Simulation summary

- ordered In0.5Ga0.5N in P3m1, (11-20)-oriented surface, slab thickness = 10.1 Å: PBE+D4 electron affinity 4.6 eV
- NiSi2P3 in Imm2: r2SCAN (remark: doubtful: it includes the strain energy of another functional's geometry) formation energy -0.3 eV/atom
- 4H-Ag, (0001)-oriented surface, slab thickness = 11.7 Å: SCC-DFTB (tight binding) density of states within about 0.2 eV of the Fermi level 0.359 states/eV per atom
- MgCdZn2Sn2O8 in Pm: PBE mean distance from Cd to its 6 nearest neighbours 2.359 Å, mean distance from Mg to its 6 nearest neighbours 2.185 Å
- ordered Zr0.5Ti0.5Se2 in P2/m, 2D slab, 2-layer: LDA work function 5.6 eV
- Ag10P2S8ICl3 in Cm: PBE volume 23 Å³/atom
- Ga4Al2N3P3 in P3m1: PBE lattice constant a 3.521 Å, lattice constant c 17.50 Å
- MoSSe in Imm2, 2D slab, 2-layer: optB88-vdW ionization energy 5.4 eV
- WMoSTe3 in Cm, 2D slab, 2-layer: r²SCAN+rVV10 (remark: doubtful) ionization energy 5.3 eV
- PtCu3Al8 in C222, neutral vacant copper site (site 2 of 3), 36-atom simulation cell: RPBE density of states within about 0.4 eV of the Fermi level 0.375 states/eV per atom
- LaB5C in P4mm, neutral vacant lanthanum site, 56-atom cell, chemical potentials of the pure elements: PET-MAD-S 1.6 (machine-learned potential) formation energy 2.3 eV
- SnHgSeTe in Pm, substitutional aluminum impurity at the mercury site (next to 1 Se and 5 Te), 1-in-8 doping, with -1.6% equibiaxial strain parallel to (100), a {100} plane of the underlying tetragonal lattice: rVV10 substitution energy -0.8 eV
- AlGaO3 in R3c: HSE03 theoretical band gap 5.5 eV; vs experimental value: AlGaO3 (alloy, R-3c): band gap 6.45 eV (film, XPS energy-loss onset)
- In3Al3As5P in Cm: PET-OMAD-S (machine-learned potential) longitudinal speed of sound in a polycrystal 4.696 km/s, transverse speed of sound in a polycrystal 2.538 km/s, elastic Debye temperature 288.8 K
- ReSTe in R3m, sheet, 1 layer: LDA density of states within about 0.2 eV of the Fermi level 0.747 states/eV per atom
- ordered Mg0.5Cd0.5Ag in Fm-3m, (110)-oriented surface, slab thickness = 4.7 Å: LDA (remark: doubtful) density of states within about 0.2 eV of the Fermi level 0.459 states/eV per atom
- FeCo2Ni3 in C2/m: MEAM (force field) bulk modulus 216 GPa
- zinc-blende ZnSe, (110)-oriented surface, slab thickness = 11.9 Å: r2SCAN mean distance to the nearest neighbour 2.415 Å, distance between the film's outermost nuclei 10.38 Å, shortest distance between two atoms 2.385 Å
- Heusler MnRh2Ge in Fm-3m: PW91 theoretical band gap 0.0 eV
- monoclinic HfO2: vdW-DF-cx theoretical smallest direct gap 4.144 eV; vs experimental value: smallest direct gap 5.61 eV (monoclinic, powder, 300 K, diffuse reflectance)
- ZrRuN2 in R-3m, (11-20)-oriented surface, slab thickness = 8.2 Å: MACE-MPA-0 (machine-learned potential) surface energy 1.5 J/m2
- Fe3Ni2 in R-3m, (0001) surface, 12.3 Å film: MACE-MPA-0 (machine-learned potential) surface energy 2.6 J/m2
- MnV2O6 in C2/m, neutral vacant oxygen site (site 3 of 3), 27-atom simulation cell: PBEsol mean outward shift of the defect site's first shell of neighbours -0.024 Å, largest shift of a host atom 0.199 Å
- GaAlB2N4 in P3m1, (11-20)-oriented surface, slab thickness = 4.3 Å: PBE electron affinity 3.5 eV
- CrWB2 in Amm2, (010)-oriented surface, slab thickness = 7.6 Å: LDA (remark: doubtful) mean distance to the nearest neighbour 1.973 Å, distance between the film's outermost nuclei 6.012 Å, shortest distance between two atoms 1.724 Å
- ordered GeSe0.5S0.5 in Pmc2_1: r2SCAN (remark: doubtful: it includes the strain energy of another functional's geometry) formation energy -0.2 eV/atom
- ZrSnS2Se2, 2D slab: PBEsol theoretical band gap 0.0 eV
- FeCuIr4Se8 in F-43m, neutral iron-on-iridium antisite, 28-atom simulation cell: PBE (remark: not the ground state) density of states within about 0.4 eV of the Fermi level 0.570 states/eV per atom, spin polarisation near the Fermi level -29.79 %, net spin moment of the cell 9.196 μB, largest spin moment on one atom 2.999 μB
- TaTi in Pm-3m, (110) surface, 4.6 Å film: MACE-MPA-0 (machine-learned potential) surface energy 1.7 J/m2
- TaGe2, slab model of the (0001) surface, approx. thickness 9 Å, Si instead of the outermost Ge: PBEsol density of states within about 0.2 eV of the Fermi level 0.652 states/eV per atom
- rock-salt BaTe in Fm-3m, (110)-oriented surface, slab thickness = 12.5 Å: PBE mean distance to the nearest neighbour 3.458 Å, distance between the film's outermost nuclei 9.999 Å, shortest distance between two atoms 3.401 Å
- 3R-NbS2 in R3m, 2D slab, 4-layer: PBE+D3(BJ) density of states within about 0.2 eV of the Fermi level 0.852 states/eV per atom